First-principles data

We ran HSE06 on TaNi2Ag [P4/mmm] (remark: without LO-TO splitting) and found that its maximum zone-center phonon frequency (no LO-TO splitting) is 217 cm-1. When NaBaScWO6 [F-43m] is calculated with MACE-MPA-0 (machine-learned potential) (remark: without LO-TO splitting), the maximum zone-center phonon frequency (no LO-TO splitting) is 827 cm-1. When InSc [P4/mmm] is calculated with PBEsol (remark: without LO-TO splitting), the maximum zone-center phonon frequency (no LO-TO splitting) is 205 cm-1. When CsZnBiBr6 [P312] is calculated with SOGGA (remark: without LO-TO splitting), the maximum zone-center phonon frequency (no LO-TO splitting) is 173 cm-1. When NiAuSn2 [P-3m1] is calculated with PET-OMat-S (machine-learned potential) (remark: without LO-TO splitting), the maximum zone-center phonon frequency (no LO-TO splitting) is 223 cm-1. We ran HSE06 on antiperovskite Sc3InN [Pm-3m] (-2% strain applied along the [111] axis) (remark: without LO-TO splitting) and found that its maximum zone-center phonon frequency (no LO-TO splitting) is 491 cm-1. We ran HSE06 on LiZn2ScSe4 [I-42m] (at a pressure of 0.5 GPa) (remark: without LO-TO splitting) and found that its maximum zone-center phonon frequency (no LO-TO splitting) is 351 cm-1. When Cd3Zn2S4Se [R3m] (-1.5% strain applied along the [11-20] axis) is calculated with Stillinger-Weber (force field) (remark: without LO-TO splitting), the maximum zone-center phonon frequency (no LO-TO splitting) is 446 cm-1. When NaCuHgSnSe4 [I-4] is calculated with PBEsol (remark: without LO-TO splitting), the maximum zone-center phonon frequency (no LO-TO splitting) is 227 cm-1. In the lab, unstrained SiC (3C (zinc blende), F-43m) shows a highest zone-centre phonon of 797.5 cm⁻¹ (292 K, FTIR reflectance). We ran r2SCAN+rVV10 on SiC [P-6m2] (+1% strain applied along the [11-20] axis) (remark: without LO-TO splitting) and found that its maximum zone-center phonon frequency (no LO-TO splitting) is 1013 cm-1. We ran r2SCAN on LaHgAsO [P4/nmm] (remark: without LO-TO splitting) and found that its maximum zone-center phonon frequency (no LO-TO splitting) is 382 cm-1. We ran HSEsol on LiZrBi [P4/nmm] (remark: without LO-TO splitting) and found that its maximum zone-center phonon frequency (no LO-TO splitting) is 302 cm-1. When Ca4ZnSe5 [I-4m2] is calculated with r2SCAN (remark: without LO-TO splitting), the maximum zone-center phonon frequency (no LO-TO splitting) is 275 cm-1. We ran r2SCAN on Mg2SnO4 [C2/m] (remark: without LO-TO splitting) and found that its maximum zone-center phonon frequency (no LO-TO splitting) is 708 cm-1. Measurements on unstrained ZnSe (zincblende, F-43m) find a highest zone-centre phonon of 207 cm⁻¹ (Raman scattering). When zinc-blende ZnSe (-1.5% strain applied along the [001] axis) is calculated with LDA (remark: without LO-TO splitting), the maximum zone-center phonon frequency (no LO-TO splitting) is 221 cm-1. We ran SevenNet-l3i5 (machine-learned potential) on Ta2Ni3Ir [R-3m] (on the lattice of Ta2CoNi3) (remark: without LO-TO splitting) and found that its maximum zone-center phonon frequency (no LO-TO splitting) is 413 cm-1. When GaPbO3 [P-31m] is calculated with MACE-MPA-0 (machine-learned potential) (remark: without LO-TO splitting), the maximum zone-center phonon frequency (no LO-TO splitting) is 523 cm-1. When Cu2GeSSe2 [Cmc21] is calculated with PBEsol (remark: without LO-TO splitting), the maximum zone-center phonon frequency (no LO-TO splitting) is 320 cm-1. We ran PET-OMAD-S (machine-learned potential) on Sc6AlSn [P4/mmm] (remark: without LO-TO splitting) and found that its maximum zone-center phonon frequency (no LO-TO splitting) is 250 cm-1. When CrFe4Co [F-43m] is calculated with PBEsol (remark: doubtful; without LO-TO splitting), the maximum zone-center phonon frequency (no LO-TO splitting) is 443 cm-1. We ran PBEsol on NbO [P4/nmm] (remark: without LO-TO splitting) and found that its maximum zone-center phonon frequency (no LO-TO splitting) is 506 cm-1. When Sr4AsBiO [I4mm] is calculated with PBEsol (remark: without LO-TO splitting), the maximum zone-center phonon frequency (no LO-TO splitting) is 305 cm-1. In the lab, unstrained LuH2 (Fm-3m) shows a highest zone-centre phonon of 1200 cm⁻¹ (powder, Raman spectroscopy). When cubic LuH2 ([001], [110] shear strain component = +4.5%) is calculated with r2SCAN (remark: without LO-TO splitting), the maximum zone-center phonon frequency (no LO-TO splitting) is 1239 cm-1. When CaScCo2Pb2 [P-3m1] is calculated with r2SCAN (remark: without LO-TO splitting), the maximum zone-center phonon frequency (no LO-TO splitting) is 235 cm-1. When Pb4CoCuAg2N2 [I4/mmm] is calculated with SevenNet-l3i5 (machine-learned potential) (remark: without LO-TO splitting), the maximum zone-center phonon frequency (no LO-TO splitting) is 903 cm-1. We ran GAM on Ti3Mn2Fe [P4/mmm] (remark: doubtful; without LO-TO splitting) and found that its maximum zone-center phonon frequency (no LO-TO splitting) is 250 cm-1. Measurements on unstrained CdO (rocksalt, Fm-3m) find a highest zone-centre phonon of 262 cm⁻¹ (infrared measurements). When wurtzite CdO (+2% strain applied along the [1-100] axis) is calculated with MACE-MPA-0 (machine-learned potential) (remark: without LO-TO splitting), the maximum zone-center phonon frequency (no LO-TO splitting) is 412 cm-1. In experiments on La2Hf2O7 (pyrochlore, Fd-3m), the highest zone-centre phonon is 755 cm⁻¹ (powder, highest Raman-active mode, F2g, Raman spectroscopy). When La2Hf2O7 [C2/m] is calculated with MACE-MPA-0 (machine-learned potential) (remark: without LO-TO splitting), the maximum zone-center phonon frequency (no LO-TO splitting) is 707 cm-1. We ran SevenNet-0 (machine-learned potential) on Ba2O5I [C2] (remark: without LO-TO splitting) and found that its maximum zone-center phonon frequency (no LO-TO splitting) is 649 cm-1. Experiment gives unstrained CdTe (F-43m) a highest zone-centre phonon of 141 cm⁻¹ (Raman scattering). We ran LDA on zinc-blende CdTe [F-43m] (+1.6% uniaxial strain along [110]) (remark: without LO-TO splitting) and found that its maximum zone-center phonon frequency (no LO-TO splitting) is 150 cm-1. When EuBi2O4I [P4/mmm] is calculated with MACE-MPA-0 (machine-learned potential) (remark: without LO-TO splitting), the maximum zone-center phonon frequency (no LO-TO splitting) is 469 cm-1. When HgZn3STe3 [P3m1] is calculated with r2SCAN (remark: without LO-TO splitting), the maximum zone-center phonon frequency (no LO-TO splitting) is 304 cm-1.